crystal, space group, system, method, remark, result, expt.
La-Mg-In compound La3Mg7In4, #71, (123) face, r2SCAN+rVV10, -, surface energy 1.00 J/m2, -
Mg-Hg compound Mg2Hg, #62, -, r2SCAN+rVV10, -, formation energy -0.24 eV/atom, "Mg2Hg (phase not stated): formation enthalpy = -0.276 eV/atom (298 K, Knudsen effusion mass spectrometry)"
V-Co compound VCo, #221, -, r2SCAN+DMFT at 600 K with a fixed double counting, with mostly assumed scattering, paramagnet's electronic thermal conductivity at 600 K by DMFT 36.7 W/(m K), -
ruthenium silicide (Ru3Si7), #229, (110) face, DFT (r2SCAN), -, work function 4.63 eV, -
V2B3, Cmcm, spin-orbit: if heavy, DFT (r2SCAN), -, "phonon-limited resistivity at 300 K along the best direction 10.65 μΩ cm; ratio of the highest to the lowest resistivity by direction 1.57; phonon-limited resistivity at 77 K by Ziman's formula in r2SCAN, with any correction for spin-orbit coupling 0.48 μΩ cm; rise of the phonon-limited resistivity with temperature at 300 K in r2SCAN, with any correction for spin-orbit coupling 0.489 % per K; Drude lifetime of the electrons at 300 K in r2SCAN, with any correction for spin-orbit coupling 17.8 fs; plasma energy in r2SCAN, with any correction for spin-orbit coupling 4.60 eV", -
manganese tin oxide (Mn2Sn3O8), #12, -, Boltzmann equation in r2SCAN+U, without scattering by spins, ratio of the best direction's lattice thermal conductivity to the worst's at 300 K by the Boltzmann equation in r2SCAN+U 1.94; lattice thermal conductivity in its worst direction at 300 K by the Boltzmann equation in r2SCAN+U 7.39 W/(m K); mean lattice thermal conductivity in r2SCAN+U at 300 K 10.8 W/(m K), -
n = 3 Ruddlesden–Popper Sr4Ti3O10, -, -, hybrid DFT (HSE06), -, theoretical least direct gap 3.73 eV; theoretical band gap with spin-orbit coupling 3.38 eV; density 5.10 g/cm³; energy above competing phases -1 meV/atom, "Sr4Ti3O10 (I4/mmm): band gap = 3.39 eV (film, 49.3 nm, in the basal plane, ellipsometry and reflectivity)"
Nb-Mo-Ru compound Nb3Mo2Ru, #65, -, DFT (r2SCAN), -, formation energy -0.23 eV/atom, -
Hf-Sn compound Hf5Sn4, #193, -, r2SCAN+rVV10, -, formation energy -0.48 eV/atom, -
radium strontium oxide (RaSr2O3), #164, -, DFT (r2SCAN), -, density 6.50 g/cm³; energy above competing phases 43 meV/atom; cohesive energy 5.05 eV/atom, -
Fe-Rh compound Fe3Rh, #123, -, DFT (r2SCAN), -, formation energy -0.15 eV/atom, -
ZnTeO4, #13, -, DFT (r2SCAN), -, shear modulus 67 GPa; Young's modulus 175 GPa, -
InGeTe, #166, -, DFT (r2SCAN), -, magnetic moment 0.00 μB/atom, -
V2C, P-3m1, -, DFT (r2SCAN), -, density 5.83 g/cm³; energy above competing phases 12 meV/atom; states at Fermi level 0.36 per eV per atom, "density = 5.75 g/cm³ (Mo2C type, x-ray)"
LiBS3, #14, -, r2SCAN+rVV10, -, bulk modulus 28 GPa, -
cesium yttrium zinc telluride (CsYZnTe3), #63, -, DFT (r2SCAN), -, density 5.02 g/cm³; energy above competing phases -22 meV/atom; cohesive energy 3.50 eV/atom, "density = 5.229 g/cm³ (orthorhombic, 153 K, calculated from X-ray cell)"
thortveitite-type scandium disilicate, -, "wavelength: 193, thickness: 2000, diameter: 50, bias: 3, gap: HSE06, bands: semilocal, electron mobility: 41", AMSET (on r2SCAN's bands), with an input set by hand, mobility of holes in the photodiode 3.8 cm²/(V s), -
Ti3CSe, #63, -, DFT (r2SCAN), -, density 5.64 g/cm³; energy above competing phases -20 meV/atom; cohesive energy 5.85 eV/atom; states at Fermi level 0.43 per eV per atom, -
rock-salt LaTe, Fm-3m, -, "the Boltzmann equation for a metal (r2SCAN, scaled by Ziman's formula, with PBEsol's spin-orbit correction)", -, "phonon-limited resistivity at 77 K by Ziman's formula in r2SCAN, with any correction for spin-orbit coupling 6.55 μΩ cm", -
Zr4SiC3, #194, -, DFT (r2SCAN), -, ratio of the second-greatest to the greatest of the three principal plasma energies 1; share of sunlight that a flat surface absorbs 48 %; transmittance of daylight through a film 200 nm thick 0.00 %; plasmonic quality −ε1/ε2 at 555 nm 0.00; reflectance at 555 nm 48 %; contrast of the reflectance between polarisations at 555 nm 7 points, -
antiperovskite Ti3AlN, -, -, DFT (r2SCAN), -, mean ε2 of the transitions between bands from 800 to 2500 nm 27.3; mean absorption of a small sphere in water from 700 to 1350 nm 6.2 μm² per μm³; mean absorption of a small sphere in water from 400 to 700 nm 11.7 μm² per μm³, -
Nowotny–Juza lithium zinc arsenide, -, -, r2SCAN+rVV10, -, density 4.81 g/cm³; energy above competing phases -122 meV/atom; cohesive energy 2.73 eV/atom, density = 4.58 g/cm³ (zincblende)
NdFeGe2, P21/m, -, DFT (r2SCAN), 4f moments left out, largest atomic moment 2.02 μB; magnetisation 0.00 T; size of the spin polarisation at Fermi level 0.00 %; lead of parallel spins over the best other order -60 meV per magnetic atom, -
magnesium scandium aluminum oxide (MgScAlO4), #160, (10-11) face, r2SCAN+rVV10, -, surface energy 1.49 J/m2, -